DFT results

* TaNbP8 (P4/mmm): PBEsol mean density of states in a window of roughly ±0.2 eV centred on E_F 0.342 states/eV per atom
* β-cobalt metal: PBEsol compression modulus 239 GPa; vs experiment: bulk modulus = 182 GPa (300 K)
* Al2LuO6Y (#121), under an applied pressure of 20 GPa: PBE cell parameter a 5.053 Å, unit-cell edge length c 7.290 Å, ρ 7.384 g cm⁻³, nearest-neighbor distance averaged over all atoms 1.918 Å, min. Al–1NN distance 1.822 Å, maximum first-shell Al–neighbour separation r_max 1.841 Å
* AlAs3GaIn (#156), strained +1.8% in shear between [0001] and [11-20]: PBEsol nearest-neighbor distance averaged over all atoms 2.479 Å, min. As–1NN distance 2.446 Å, maximum first-shell As–neighbour separation r_max 2.627 Å
* Ga2AlN3 (P3m1), P3m1 order with 33% unlike pairs: PBE (remark: doubtful: it includes the strain energy of another functional's geometry) energy relative to the ordered P63mc structure -0.059 meV/atom
* C3Ge2Pb5 (#156), under an applied pressure of 1.5 GPa: optB86b-vdW computed E_gap 0.0 eV
* L12 AlPt3, at the lattice parameters of Pt3In: PBEsol (remark: without LO-TO splitting) highest phonon wavenumber at q = 0 (without LO–TO splitting) 164 1/cm
* Se (C2/m): revPBE computed E_gap 0.0 eV; vs experiment: Se (hexagonal (grey, metallic), P3121): band gap = 1.79 eV (300 K)